Simulation summary

Crystal & Symmetry & System & Method & Remark & Result & lab value \\
\hline
MgZn$_{6}$O$_{7}$ & Cm & - & SevenNet-0 (machine-learned potential) & - & V/N 12 Å3/atom & - \\
SnCdGe2N4 & Cm & - & r²SCAN & - & theoretical density 6.578 g/cm^3; mean distance to the closest neighbouring atom 1.932 Å; lattice parameter along the a axis 8.872 Å; lattice parameter b 5.688 Å; lattice parameter c 5.174 Å; β (conventional cell) 123.3 deg & - \\
MgZnO$_{2}$ & R3m & - & MACE-MPA-0+D3(BJ) (machine-learned potential) & - & V/N 12 Å3/atom & - \\
KCr$_{3}$O$_{8}$ & C2/m & +1% uniaxial strain along [001] & LDA & - & net spin moment 0.2 μB per atom & - \\
Sc2GaAlO6 & P-6m2 & - & mBJ & - & m$_{e}$* 0.70 m_e & - \\
theta-CuGa$_{2}$ & P4/mmm & -0.75% biaxial strain in the (001) plane & PBEsol & - & softest optical mode frequency at q = 0 (negative if unstable) 69.66 cm^-1 & - \\
Sc4Te3Se3 & - & sheet & PBEsol & - & conduction band minimum below the vacuum level 4.9 eV & - \\
delafossite CuAlO2 & R-3m & - & RPBE & - & V/N 11 Å3/atom & volume 10.04 Å³/atom (diffraction) \\
YAlO3 & R-3c & - & PBEsol & - & V/N 10 Å3/atom & YAlO3 (P63/mmc): volume 12.34 Å³/atom (diffraction) \\
Na$_{3}$AsP$_{2}$H$_{18}$ & P-3m1 & -1.5% biaxial strain in the (10-10) plane & PBE & - & V/N 9 Å3/atom & - \\
Sn$_{2}$GeMgO$_{4}$ & - & two-dimensional crystal & r2SCAN+rVV10 & - & m$_{e}$* 1.49 m_e & - \\
AlAgCu$_{2}$ & P2/m & - & PBEsol & - & computed band-gap energy 0.0 eV & - \\
Pb$_{2}$ZrTiO$_{6}$ & P4/mmm & at 7.5 GPa & PBEsol & - & ΔV/V$_{0}$ -3.778 % & - \\
Al3P2As & P3m1 & - & PET-OMat-S (machine-learned potential) & - & V/N 22 Å3/atom & - \\
MgAuGa & P-62m & +2% biaxial strain in the (11-20) plane, other dimensions held & r²SCAN & - & density of states within about 0.2 eV of the Fermi energy 0.293 states/eV per atom; ⟨σ$_{∥}$⟩ (tension positive) 3.601 GPa & - \\
K$_{3}$SbS$_{4}$ & I-43m & - & LDA & doubtful: it includes the strain energy of another functional's geometry & formation enthalpy -1.0 eV per atom & - \\
beta-Si$_{3}$N$_{4}$ & - & +2.25% uniaxial strain along [0001] & PBE & without LO-TO splitting & top zone-centre optical mode 1008 cm^-1 & unstrained Si3N4 (beta, P63/m): highest zone-centre phonon 1045 cm⁻¹ (ceramic, 300 K, micro-Raman) \\
La2CoO4 & Cmce & started as Cmce & PBEsol & doubtful & density of states within about 0.4 eV of the Fermi energy 0.300 states/eV per atom; DOS spin polarization near E$_{F}$ -52.54 % & - \\
TiTaRu$_{2}$Si$_{4}$ & P2/m & - & PET-OMat-S (machine-learned potential) & - & V/N 15 Å3/atom & - \\
InScO$_{3}$ & P6$_{3}$/mmc & - & LDA & - & V/N 12 Å3/atom & - \\
GeSc$_{2}$Se$_{2}$Te$_{2}$ & Pmm2 & +0.75% biaxial strain in the (010) plane & PBE & - & longest center-to-vertex distance in the Te coordination polyhedron 2.984 Å; relative change in the (010) interplanar spacing -0.202 % & - \\
MoS$_{2}$ & - & two-dimensional crystal, -1.6% uniaxial strain in its plane, at right angles to a shortest lattice vector & PET-OMAD-S (machine-learned potential) & - & softest optical mode frequency at q = 0 (negative if unstable) 263.4 cm^-1 & - \\
GeSb$_{2}$Se$_{4}$ & - & two-dimensional crystal, -0.8% biaxial strain in its plane & vdW-DF-cx & doubtful & E$_{vac}$ − E$_{VBM}$ 4.8 eV & - \\
Cu$_{4}$MgSn & P-6m2 & at 10 GPa & PBEsol & - & V/N 13 Å3/atom & - \\
Co$_{2}$Pt$_{5}$RuSi$_{8}$ & Cm & - & MACE-MPA-0 (machine-learned potential) & - & softest optical mode frequency at q = 0 (negative if unstable) 57.00 cm^-1 & - \\
MgHg$_{3}$S$_{4}$ & Amm2 & on the lattice of MgCd3S4 & PBE0@PBE & - & computed direct gap E$_{g}$,dir 1.762 eV & - \\
AgCuMn2Sb2 & P-4m2 & +1.5% biaxial strain in the (001) plane & PBEsol & - & relative change in the (001) interplanar spacing -1.369 % & - \\
HfZr$_{2}$Ti$_{2}$N$_{5}$ & R-3m & +2% uniaxial strain along [0001] & RPBE & - & density of states within about 0.2 eV of the Fermi energy 0.359 states/eV per atom & - \\
ZrGeO$_{4}$ & P4/nbm & - & PBEsol & - & bulk modulus B$_{0}$ 233 GPa & ZrGeO4 (I41/a): bulk modulus 238 GPa \\
In3GaSe3S & P3m1 & - & r2SCAN+rVV10 & - & formation enthalpy -0.7 eV per atom & - \\
tetragonal ZnV$_{2}$O$_{4}$ & - & -1.2% uniaxial strain along [110] & PBE & - & net spin moment 0.0 μB per atom & - \\
W$_{4}$AlC$_{3}$ & P6$_{3}$/mmc & - & PET-OMAD-S (machine-learned potential) & - & softest optical mode frequency at q = 0 (negative if unstable) 32.28 cm^-1 & - \\